First-principles data

Task: estimate the r2SCAN meta-GGA result for Ag1 Au2 Ca1 Zn2 (space group P-3m1).
Answer: cell length a 4.464 Å, unit cell dimension c 6.649 Å, crystal density 9.733 g/cm3, ⟨d_NN⟩ 2.731 Å and separation of the closest pair of atoms 2.588 Å

Task: estimate the PBEsol+U result for As1 O8 P1 Zn3 (space group P1).
Answer: longitudinal sound speed in the polycrystalline material 5.354 km s⁻¹, v_t (polycrystal) 2.837 km s⁻¹ and Debye temperature from elastic constants 416.2 K

Q: What does r2SCAN+D3(BJ) give for In-site Zn (site 1 of 4) in Ga4 In4 Se7 Te1 (space group Pm) (substitution level 1/8)?
A: The cell length a is 6.811 Å, the lattice parameter b is 3.932 Å, the unit cell dimension c is 16.34 Å, the mean dopant–neighbour distance over the 4 closest atoms is 2.485 Å and the per-atom volume change ΔV/V_0 is -1.759 %.

Task: estimate the r2SCAN meta-GGA result for a neutral Ta-on-In antisite in InTaO4 (space group I41md) (24-atom cell) (remark: doubtful: the moment doesn't fit the electron count, so bands are partly filled on this k-mesh).
Answer: reflectance (589 nm) 9.406 %, real refractive index (589 nm) 1.881, k (589 nm) 0.068, real refractive index (193 nm) 2.006 and k (193 nm) 1.454

Q: What does r2SCAN meta-GGA give for a neutral vacancy on the Au sublattice in Au1 Ir2 Zn4 (space group Cmmm) (28-atom supercell)?
A: The density of states within about 0.4 eV of the Fermi energy is 0.299 states/eV per atom.

Task: estimate the HSEsol result for Al6 C3 N2 (space group R-3m).
Answer: computed largest energy gap near the Fermi level 0.356 eV and computed occupied-unoccupied gap 0.356 eV

Task: estimate the HLE17 result for Zn-site Zr in C1 N2 Zn1 (space group C2) (substitution level 1/8).
Answer: computed largest energy gap near the Fermi level 1.527 eV and computed occupied-unoccupied gap 1.527 eV
When undoped C1 N2 Zn1 (I-42d) is measured, the band gap is 4.32 eV (indirect gap).

Q: What does DFT (PBEsol) give for a neutral Nb-on-Zr antisite in Zr2NbSi2 (space group P4/mbm) (30-atom cell)?
A: The density of states within about 0.4 eV of the Fermi energy is 0.461 states/eV per atom.

Q: What does DFT (PBEsol) give for a (100) slab of Al1 O3 V1 (space group P2_1/m) (9.8 Å thick film) (remark: not the ground state)?
A: The largest single-site spin moment (m_max) is 1.589 μ_B.

Task: estimate the OFR2 result for a neutral As-on-P antisite (site 4 of 4) in Nb8AsP7 (space group Cmm2) (32-atom cell, from the pure elements) (remark: doubtful: it includes the strain energy of another functional's geometry).
Answer: formation energy E_f 0.56 eV

Task: estimate the HSE06 hybrid DFT result for Ge-site Al in Ge1 Mo4 Si2 V1 (space group C2/c) (substitution level 1/4).
Answer: density of states within about 0.4 eV of the Fermi energy 0.416 states/eV per atom

Q: What does r2SCAN+D3(BJ) give for As2 C1 V2 (space group R-3m)?
A: The volume per atom is 14.6 Å³/atom.

Task: estimate the HSE06 hybrid DFT result for a (100) slab of Ge1 La1 (space group Cmcm) (9.1 Å thick film).
Answer: work function 3.13 eV

Task: estimate the r2SCAN meta-GGA result for a neutral O vacancy (site 1 of 3) in BaMnAs2O8 (space group C2/m) (36-atom cell, from the pure elements) (remark: not the ground state).
Answer: formation energy E_f 2.23 eV

Task: estimate the DFT (PBEsol) result for a (001) slab of chi-Fe5C2 (12.2 Å thick film).
Answer: work function 4.60 eV

Q: What does MGGAC give for Ga-site In in Al2 Ga1 N5 Sc2 (space group R-3m) (substitution level 1/4)?
A: The computed largest energy gap near the Fermi level is 1.948 eV and the computed occupied-unoccupied gap is 1.948 eV.

Task: estimate the r2SCAN meta-GGA result for Ni substituting for Ag (site 2 of 5) in Ag5CuSn2 (space group Fmm2) (1 in 20).
Answer: cell length a 9.453 Å, lattice parameter b 11.82 Å, unit cell dimension c 10.23 Å, mean dopant–neighbour distance over the 12 closest atoms 2.858 Å and per-atom volume change ΔV/V_0 -1.352 %

Q: What does HSE06 hybrid DFT give for a (010) slab of O4 Pt1 Sn1 (space group Cmmm) (13.2 Å thick film)?
A: The ionization energy is 7.03 eV.

Task: estimate the HSE06 hybrid DFT result for S-site P (site 2 of 2) in Ag2 In2 S3 Te1 (space group C2) (substitution level 1/12).
Answer: energy of substitution 1.76 eV

Task: estimate the PET-OMat-S (machine-learned potential) result for Al3 Li1 Ni3 Sc3 Zn2 (space group Imm2).
Answer: volume per atom 14.8 Å³/atom

Task: estimate the DFT (PBEsol) result for Al4 Cu2 Ni3 Pt1 (space group P3m1).
Answer: elastic tensor component C33 297.6 GPa, elastic tensor component C44 40.12 GPa, VRH Poisson's ratio 0.356, longitudinal sound speed in the polycrystalline material 5.375 km s⁻¹, v_t (polycrystal) 2.540 km s⁻¹ and Debye temperature from elastic constants 356.4 K

Task: estimate the PET-MAD-S 1.6 (machine-learned potential) result for the (110) surface of Sc3Pd2Zn (space group P4/mmm) (4.7 Å film).
Answer: specific surface energy 1.29 J/m²

Task: estimate the optB88-vdW result for Ca1 Ge2 In2 (space group P-3m1).
Answer: density of states within about 0.2 eV of the Fermi energy 0.147 states/eV per atom

Q: What does HSE06 hybrid DFT give for a neutral vacancy on the Nb sublattice in Ba4 Nb3 O12 Sc1 (space group Im-3m) (40 atoms per supercell, pure elements as reference) (remark: doubtful: it includes the strain energy of another functional's geometry)?
A: The formation energy E_f is 5.58 eV.

Task: estimate the OFR2 result for Cr4 N1 (space group Fdd2) (remark: doubtful: it includes the strain energy of another functional's geometry).
Answer: formation enthalpy -0.13 eV per atom

Task: estimate the sX-LDA result for AgCo4MnTe5Se3 (space group Cm).
Answer: net spin moment 0.32 μ_B/atom

Q: What does r2SCAN+SOC give for a (001) slab of NaCl-type InSe (17.4 Å thick film)?
A: The density of states within about 0.2 eV of the Fermi energy is 0.414 states/eV per atom.

Q: What does r2SCAN meta-GGA give for a (101) slab of Co2 Mg1 Zr3 (space group P4/mmm) (8.8 Å thick film) (remark: doubtful)?
A: The work function is 3.89 eV.

Q: What does r2SCAN meta-GGA give for a neutral W-on-Ti antisite defect in O8 Ti2 V1 W1 (space group Cmmm) (24-atom supercell) (remark: not the ground state; doubtful)?
A: The density of states within about 0.4 eV of the Fermi energy is 0.387 states/eV per atom, the spin polarization around the Fermi energy is 32.74 % and the total magnetic moment per cell is 6.3 μ_B.

Q: What does r2SCANh give for Al2 As1 B1 P2 (space group P3m1)?
A: The computed largest energy gap near the Fermi level is 1.430 eV and the computed occupied-unoccupied gap is 1.430 eV.

Q: What does HSE06 hybrid DFT give for a (100) slab of K1 Mn1 Te2 (space group I-4m2) (10.7 Å thick film)?
A: The density of states within about 0.2 eV of the Fermi energy is 0.239 states/eV per atom, the spin polarization around the Fermi energy is 100 % and the largest single-site spin moment (m_max) is 4.434 μ_B.

Q: What does PET-MAD-S 1.6 (machine-learned potential) give for Pd2 Se1 Sn2 Te7 (space group P1)?
A: The formation enthalpy is -0.18 eV per atom.